[PBEsol] Ti2Nb2C3N (R-3m), (11-20) surface, 4.6 Å thick: work function = 3.91 eV
[r²SCAN] Sr5Ga2 (C2/c), (001) surface, 8.1 Å film: work function = 2.69 eV
[EV93] MgHfZrZn (P4mm), (110) surface, 10.9 Å thick: work function = 3.40 eV
[HSE06] 1T-PdSe2 (P-3m1), (11-20) surface, 3.8 Å thick: work function = 4.49 eV; vs lab value: PdSe2 (puckered pentagonal layered, Pbca): work function = 4.88 eV (film, 20 layers, Kelvin probe force microscopy)
[TASK] SrPd2InSn (P4/nmm), (100) surface, 4.7 Å thick: work function = 2.77 eV
[optB88-vdW] Sr4In2Ga, (10-11) film, ≈14-Å-thick layer, indices in the ordered crystal's lattice basis: work function = 2.06 eV
[r²SCAN] Mg2RhAu (Fm-3m), (110) surface, 6.7 Å thick: work function = 4.25 eV
[PBEsol] CaNiIn2 (Cmcm), (001) surface, 11.3 Å thick: work function = 4.12 eV